{"compound": "CuCNS", "space_group": "P63mc", "system": "W substituting for Cu, 1 in 8", "method": "HSE06", "remark": "doubtful", "calculated largest eigenvalue gap in the neighborhood of the Fermi level [eV]": 0.948, "experiment": "undoped CuCNS (P63mc): band gap 3.6 eV"}
{"compound": "tetragonal rubidium chromium hydride (Rb2CrH5)", "space_group": "P4/mmm", "system": "Cd dopant on a Cr site, substitution level 1/4", "method": "HSE06", "remark": "not the ground state", "calculated largest eigenvalue gap in the neighborhood of the Fermi level [eV]": 1.545, "calculated HOMO-LUMO gap [eV]": 1.545, "M_tot per cell [Bohr magnetons]": 10, "maximum spin magnetic moment on a single atom [Bohr magnetons]": 2.432}
{"compound": "rhombohedral K3NbSeTe3", "space_group": "R3m", "method": "GW (G0W0 from r2SCAN)", "calculated largest eigenvalue gap in the neighborhood of the Fermi level [eV]": 2.333, "calculated HOMO-LUMO gap [eV]": 2.333}
{"compound": "monoclinic In3AlAs2Sb2", "space_group": "Cm", "method": "HSE06", "calculated largest eigenvalue gap in the neighborhood of the Fermi level [eV]": 0.345, "calculated HOMO-LUMO gap [eV]": 0.345}
{"compound": "Ca2AsH", "space_group": "Cmcm", "system": "neutral As vacancy, 32-atom cell", "method": "HSE06", "calculated largest eigenvalue gap in the neighborhood of the Fermi level [eV]": 0.450, "calculated HOMO-LUMO gap [eV]": 0.321, "M_tot per cell [Bohr magnetons]": 1, "maximum spin magnetic moment on a single atom [Bohr magnetons]": 0.039}
{"compound": "monoclinic Zn3SSe2", "space_group": "Cm", "system": "neutral S on the Se site (site 3 of 4), cell size N_atoms = 36", "method": "PBEsol", "calculated largest eigenvalue gap in the neighborhood of the Fermi level [eV]": 1.416, "calculated HOMO-LUMO gap [eV]": 1.416}
{"compound": "monoclinic yttrium indium gallium nitride (Y3In3Ga2N8)", "space_group": "Pm", "system": "neutral In on the Y site (site 3 of 3), cell size N_atoms = 32", "method": "TASK", "calculated largest eigenvalue gap in the neighborhood of the Fermi level [eV]": 1.553, "calculated HOMO-LUMO gap [eV]": 1.553}
{"compound": "tetragonal magnesium cadmium zinc oxide (MgCdZn2O4)", "space_group": "I-4", "method": "PBE0", "calculated largest eigenvalue gap in the neighborhood of the Fermi level [eV]": 3.171, "calculated HOMO-LUMO gap [eV]": 3.171}
{"compound": "monoclinic GdWO4Cl", "space_group": "C2/m", "system": "Br dopant on a Cl site, substitution level 1/4", "method": "HSE06", "calculated largest eigenvalue gap in the neighborhood of the Fermi level [eV]": 4.117, "calculated HOMO-LUMO gap [eV]": 4.117, "M_tot per cell [Bohr magnetons]": 28, "maximum spin magnetic moment on a single atom [Bohr magnetons]": 6.942}
{"compound": "copper(II) tetracyanoborate (CuB2C8N8)", "system": "sheet", "method": "r2SCAN+D4", "remark": "doubtful", "calculated largest eigenvalue gap in the neighborhood of the Fermi level [eV]": 2.821}
{"compound": "monoclinic In2Ga4P5Sb", "space_group": "Cm", "system": "neutral Ga vacancy defect (site 4 of 4), cell size N_atoms = 36", "method": "HSE06", "remark": "doubtful: differences from other cells or methods may come from unequal k-meshes, smearings or other settings", "calculated largest eigenvalue gap in the neighborhood of the Fermi level [eV]": 1.000, "M_tot per cell [Bohr magnetons]": 1, "maximum spin magnetic moment on a single atom [Bohr magnetons]": 0.144}
{"compound": "tetragonal CaPdBN", "space_group": "P4/nmm", "method": "HSE06", "calculated largest eigenvalue gap in the neighborhood of the Fermi level [eV]": 0.561, "calculated HOMO-LUMO gap [eV]": 0.561}